Simulation summary

## Sb2O3 (antimony sesquioxide) (P2_1/c)
PBE+D3(BJ) results
volume per atom: 17 Å³/atom
measured: Sb2O3 (Fd-3m): volume 17.10 Å³/atom (diffraction)

## Al1 As3 Ga1 In2 Sb1 (Pmm2)
LDA results
volume per atom: 26 Å³/atom

## ZnO (zinc monoxide)
PBE+D3 results
volume per atom: 12 Å³/atom
measured: volume 11.90 Å³/atom (293 K, diffraction)

## defect chalcopyrite CdAl2Te4
LDA results
volume per atom: 31 Å³/atom

## delta1-molybdenum mononitride
rev-vdW-DF2 results
volume per atom: 10 Å³/atom
measured: MoN (P63mc): volume 10.01 Å³/atom (diffraction)

## Fe3 Y1 (R-3m)
SevenNet-l3i5 (machine-learned potential) results
volume per atom: 15 Å³/atom

## As3 Cd2 P1 Sn2 (C2)
PET-OMat-S (machine-learned potential) results
volume per atom: 29 Å³/atom

## Ge3 O8 Si1 (C2)
PBEsol results
volume per atom: 15 Å³/atom

## Ni3 Ta1 (Pmmn)
EAM (force field) results
volume per atom: 12 Å³/atom
measured: volume 12.22 Å³/atom (diffraction)

## C4 Ge5 Si4 Sn3 (Cm)
r2SCAN results
volume per atom: 17 Å³/atom

## B6As (boron subarsenide) (R-3m)
PBEsol results
volume per atom: 9 Å³/atom

## F1 H3 Mg1 Zn1 (Cm)
PBE results
volume per atom: 10 Å³/atom